First-principles data

Crystal, Space group, System, measured, Functional, Remark, Result
Li4GeO4, Cmcm, "neutral Li vacancy (site 1 of 2), 36-atom cell", -, DFT-PBE, doubtful, total spin magnetic moment of the cell 0.034 Bohr magnetons; maximum site-projected spin moment 0.076 Bohr magnetons
Cu4Mn2SiGeS8, Pm, -, -, HSEsol, -, calculated E_gap 1.95 eV
Co, Fm-3m, -, volume 11.17 Å³/atom (diffraction), EAM (force field), -, mean atomic volume 11.3 Å³ per atom
cesium magnesium titanium bromide Cs2MgTiBr6, P-3m1, -, -, optB88-vdW, doubtful: it includes the strain energy of another functional's geometry, energy relative to the composition-weighted average of CsTiBr3 and CsMgBr3 in their P63/mmc forms 22.48 meV/atom
Pd, Fm-3m, "(0 0 1) slab, thickness t = 9.8 Å", "Pd (fcc, Fm-3m): mean surface energy 2.1 J/m²", DFT-PBE, -, surface formation energy 1.57 J/m^2
iridium platinum palladium silicide IrPt2PdSi4, Pm, "Al_Si center (site 4 of 4), 6.25% Al doping", -, DFT-PBE, -, average DOS within approximately ±0.4 eV of the Fermi level 0.237 states/eV per atom
cadmium indium aluminum oxide CdInAlO4, Imma, "neutral V_Cd center, 28-atom host supercell", -, DFT-PBE, -, total spin magnetic moment of the cell 1.999 Bohr magnetons; maximum site-projected spin moment 0.425 Bohr magnetons
LaLuO3, P3m1, -, -, LAK, doubtful: it includes the strain energy of another functional's geometry, formation enthalpy -3.82 eV per atom
R8 Sn, R-3, "(11-20) slab, 7.0-Å-thick slab passivated with hydrogen", -, RPBE+D3, -, electron affinity χ 3.70 eV
B3 AlAs, -, "(1 1 0) slab, thickness t = 16.2 Å", "bulk AlAs (zincblende, F-43m): smallest direct gap 3.14 eV (300 K, transmission)", DFT-PBE, -, calculated Eg (direct) 1.597 eV
ReSSe, P-3m1, "2D sheet, 1 monolayer", "bulk ReSSe (alloy, P-1): optical gap 1.39 eV (exciton peak in optical absorption)", optB88-vdW, -, calculated E_gap 0.00 eV
Ga3As2P, I-4m2, "neutral Ga vacancy (next to 2 As and 2 P), 30-atom cell, from the pure elements", -, DFT (LDA), doubtful: it includes the strain energy of another functional's geometry, energy of formation 3.89 eV